compound; symmetry; system; experiment; method; result
WSnS2Te2; Cm; -; -; r2SCAN; density of states within about 0.2 eV of the Fermi energy 0.328 states/eV per atom
Pt2Zn3Sn2; P63/mmc; Mg on the Sn site, substitution level 1/12; -; r2SCAN; energy of substitution -0.47 eV
CuAlSeTe; Cc; -; -; MACE-MPA-0+D3(BJ) (machine-learned potential); E_f -0.42 eV atom⁻¹
PdRh2Se4; I41/amd; neutral Pd vacancy defect, 28 atoms per supercell; -; r2SCAN; density of states within about 0.4 eV of the Fermi energy 0.541 states/eV per atom
ordered GaAs0.5Sb0.5; P3m1; Al on the Ga site (next to 4 Sb), substitution level 1/16; -; r2SCAN; "a-axis length 4.171 angstrom; lattice parameter c 13.74 angstrom; mean dopant-site bond length (CN = 4) 2.621 angstrom; relative variation of the volume per atom 0.138 %"
Hg8Zn4Se6TeS5; Cm; -; -; Stillinger-Weber (force field); bulk modulus 64 GPa
Y3Ag2Al7; R-3m; Zr on the Y site (20-fold site), 16.7% Zr-doped; -; MS-PBEl; density of states within about 0.4 eV of the Fermi energy 0.338 states/eV per atom
WAlO4; C2/m; -; a = 9.069, b = 5.705, c = 4.541 Å (X-ray diffraction, on the paper's own axes); r2SCAN; "a-axis length 9.113 angstrom; b 5.720 angstrom; lattice parameter c 4.560 angstrom; conventional-cell β 92.32 °"
TiMoC; R3m; (11-20) surface plane, thickness t = 9.1 Å; -; HISS; computed energy band gap 0.00 eV
La2Au4ZnGa3; C222; Zr on the La site, substitution level 1/6; -; HSEsol; density of states within about 0.4 eV of the Fermi energy 0.442 states/eV per atom
LaYZn2In2; P-3m1; -; -; PBEsol; E_f -0.49 eV atom⁻¹
layered perovskite Li2SrTa2O7; I4/mmm; S on the O site (5-fold site), substitution level 1/14; -; r2SCAN; "a-axis length 3.948 angstrom; lattice parameter c 19.52 angstrom; mean dopant-site bond length (CN = 5) 2.284 angstrom; relative variation of the volume per atom 7.397 %"